Simulation summary

According to PBEsol, Al₂PtRh [Pmmm, no. 47] has a volume of 14 Å³/atom. According to r2SCAN, Zn₄CdS₃Te₂ [R3m, no. 160] has a volume of 24 Å³/atom. According to HSEsol, ZrCu₂Te₃ [C2/m, no. 12] (pressure: 4 GPa) has a volume of 23 Å³/atom. According to SCAN, Cd₂RaAs₂ [P3̄m1, no. 164] has a volume of 29 Å³/atom. At the r2SCAN+D3(BJ) level, NbW₂C₂Si [Cm, no. 8] shows a volume of 12 Å³/atom. Experiment gives SnS (Pnma) a volume of 24.54 Å³/atom (diffraction). At the vdW-DF3-opt2 level, SnS [P63mc] shows a volume of 27 Å³/atom. At the PBEsol level, CsZnAs [Cmcm] shows a volume of 30 Å³/atom. According to N12, RbAu3Si [R3m] (+1.5% biaxial strain in the (11-20) plane) has a volume of 23 Å³/atom. At the HSE12s level, WSi [P2₁3, no. 198] shows a volume of 14 Å³/atom. At the LDA level, ZnPd₃ [Pm3̄m, no. 221] (biaxial ε_∥ = -0.75%, (001) plane) shows a volume of 14 Å³/atom. According to PET-OMat-S (machine-learned potential), AlGaBAs₃ [P3m1, no. 156] (pressure: 7.5 GPa) has a volume of 19 Å³/atom. At the PBEsol level, Zn₂MgO₃ [P3m1, no. 156] (biaxial ε_∥ = +1%, (0001) plane) shows a volume of 12 Å³/atom.